WC gives orthorhombic ordered Mg₀.₂₅Zn₀.₇₅O (Cmmm) a calculated smallest direct gap of 1.362 eV. As measured, Mg0.25Zn0.75O (alloy, wurtzite, P63mc) has a band gap of 3.8 eV (film, 300 K, optical absorption).
HSE gives Cd2Hg3STe4 (Cm) (-2.4% uniaxial strain along [010], other dimensions held) a calculated smallest direct gap of 0.349 eV.
PBE0@PBE gives rhombohedral KLaO₂ (R3̄m) a calculated smallest direct gap of 6.186 eV.
HSE06+D3 predicts that triclinic ordered AlTe₀.₇₅Se₀.₂₅At (P1) (external pressure of 1 GPa) has a calculated smallest direct gap of 1.921 eV.
r2SCAN-L predicts that orthorhombic Cd₅Hg₂S₆Se (Imm2) (uniaxial strain ∥ [100]: +2%, transverse dimensions constant) has a calculated smallest direct gap of 0.523 eV.
HSE predicts that orthorhombic Al₅As₅InP (Pmm2) (external pressure of 4 GPa) has a calculated smallest direct gap of 1.998 eV.
HSE06+D3(BJ) gives monoclinic HgNO₂ (mercurous nitrite) (P2₁/c) (remark: doubtful: it relaxed to a cell whose proportions differ from the given one's by over 8%) a calculated smallest direct gap of 3.532 eV.
PBE0 predicts that Cu2InGaTe4 (I-4) (+2.25% biaxial strain in the (110) plane, other dimensions held) has a calculated smallest direct gap of 1.468 eV. Experimentally, Cu2InGaTe4 (alloy, I-42d) has a band gap of 1.27 eV (film, optical absorption).
HSE predicts that cubic BIn₃N₄ (P4̄3m) has a calculated smallest direct gap of 1.397 eV, a shear modulus (Hill average) of 88.79 GPa, a Young's modulus (Hill average) of 229.2 GPa, an elastic constant C11 of 264.4 GPa, an elastic constant C12 of 141.9 GPa and an elastic constant C44 of 113.9 GPa.
r²SCAN predicts that tetragonal ordered BaS₀.₅Se₀.₅ (P4/mmm) has a calculated smallest direct gap of 2.465 eV.
HSE predicts that Al2Se3 (Cc) (+2% biaxial strain in the (001) plane, other dimensions held) has a calculated smallest direct gap of 2.876 eV, an energy relative to the unstrained cell of 3.839 meV/atom and a mean in-plane stress, positive in tension of 1.140 GPa. Experimentally, unstrained Al2Se3 (Cc) has a band gap of 3.1 eV.
r²SCAN predicts that orthorhombic ordered Si₀.₅Ge₀.₅ (Imm2) (-0.8% biaxial strain parallel to (001)) has a calculated smallest direct gap of 0.651 eV.
r²SCAN predicts that AlNbO4 (I41md) has a calculated smallest direct gap of 2.597 eV.
HSE gives tetragonal Al₄NSb₃ (I4̄2m) (+1.5% axial strain in the [110] direction) a calculated smallest direct gap of 0.883 eV, an energy relative to the unstrained cell of 1.678 meV/atom and a uniaxial stress, positive in tension of 1.560 GPa.
GGA-PBEsol gives tetragonal Cd₂Se₃Zn (I4̄m2) (external pressure of 1.5 GPa) a calculated smallest direct gap of 0.677 eV. In the lab, Cd2Se3Zn (alloy, P63mc) at ambient pressure shows a band gap of 1.99 eV (295 K, photoluminescence).
GGA-PBEsol gives rhombohedral HfMgN₂ (R3̄m) a calculated smallest direct gap of 2.284 eV.
HSE predicts that tetragonal Cl₄I₂K₂Te (I4/m) has a calculated smallest direct gap of 2.862 eV and a hole mass (harmonic mean over directions) of 1.495 m_e.
evGW@r2SCAN predicts that tetragonal AgGa₂PSe₂ (I4̄m2) has a calculated smallest direct gap of 1.496 eV.
r²SCAN gives Ti3N4 (I-43d) (on the lattice of Zr3N4) a calculated smallest direct gap of 0.535 eV.
r²SCAN gives rhombohedral Pb₄S₄SeSn (R3̄m) (+2% (0001) biaxial strain, out-of-plane dimension fixed) a calculated smallest direct gap of 0.560 eV.
LMBJ gives coesite (silica) (C2/c) (+2.4% biaxial strain parallel to (100)) a calculated smallest direct gap of 8.207 eV. In experiments on unstrained SiO2 (P42/mnm), the optical gap is 8.75 eV (single crystal, 290 K, optical absorption threshold).
DFT-LDA gives 8H-SiC (P63mc) (+1% biaxial strain in the (0001) plane) a calculated smallest direct gap of 2.815 eV. When unstrained SiC (3C, F-43m) is measured, the smallest direct gap is 6.0 eV (298 K).
vdW-DF3-opt1 gives tetragonal barium molybdate (+1.5% (001) biaxial strain, out-of-plane dimension fixed) a calculated smallest direct gap of 3.991 eV. When unstrained BaMoO4 (I41/a) is measured, the band gap is 4.43 eV (Urbach fit of absorption edge).
HSE06+D3 gives orthorhombic HI (hydrogen iodide) (Cmc2₁) (external pressure of 1 GPa) a calculated smallest direct gap of 4.877 eV.